Computed values

Experimentally, KF (Fm-3m) has an ionisation energy of 10.44 eV (photoelectric threshold). PBE+D3(BJ) gives rocksalt KF(001) surface (8.1 Å film) an IP of 5.98 eV.
PBE gives a slab cut parallel to the (10-10) plane of ZnSe (about 10 Å thick) an IP of 5.69 eV.
RPBE predicts that the (010) facet of sinoite (Si2N2O) (8.2 Å film) has an IP of 6.38 eV.
r²SCAN gives the (010) surface of GaAl4As5 (Cm) (8.0 Å film) an IP of 5.58 eV.
vdW-DF-cx gives the (100) surface of In3PAsSb (Imm2) (8.9 Å film) an IP of 4.63 eV.
HSE06 gives a free-standing 2D crystal of monoclinic SnSSe (#12) (1 layer) an IP of 6.68 eV.
WC predicts that monoclinic La2ScInO6(010) surface (#14) (8.8 Å film) has an IP of 5.63 eV.
r²SCAN gives orthorhombic Cu2GeTe3(100) surface (#44) (4.3 Å film) an IP of 4.67 eV.
HSE06 predicts that a neutral Sn vacancy in a sheet of Sn2ZrPtS4Se4 (36-atom cell) has an IP of 6.28 eV.
vdW-DF-C09 predicts that a free-standing 2D crystal of rhombohedral InSbSeTe2 (#160) (1 layer) (remark: doubtful) has an IP of 4.81 eV.
AM05 gives chalcopyrite-type ZnSnSb2(110) surface (8.8 Å film) an IP of 4.42 eV.
PBEsol predicts that orthorhombic ordered Ge0.5Si0.5O2(100) surface (#65) (9.1 Å film) has an IP of 7.80 eV.
HSE03 predicts that a slab cut parallel to the (111) plane of Li2Te (about 11 Å thick, with Na for the outermost Li) has an IP of 3.16 eV.
In experiments on WS2 (R3m), the ionisation energy is 5.74 eV (film, 1 layer). LDA gives a free-standing 2D crystal of rhombohedral WS2 (1 layer) an IP of 5.95 eV.
PBE predicts that zincblende Si0.5Ge0.5(110) surface (4.0 Å film, hydrogen-capped) has an IP of 5.04 eV.
LDA predicts that trigonal Mg3SSe2(11-20) surface (#156) (6.2 Å film) has an IP of 6.00 eV.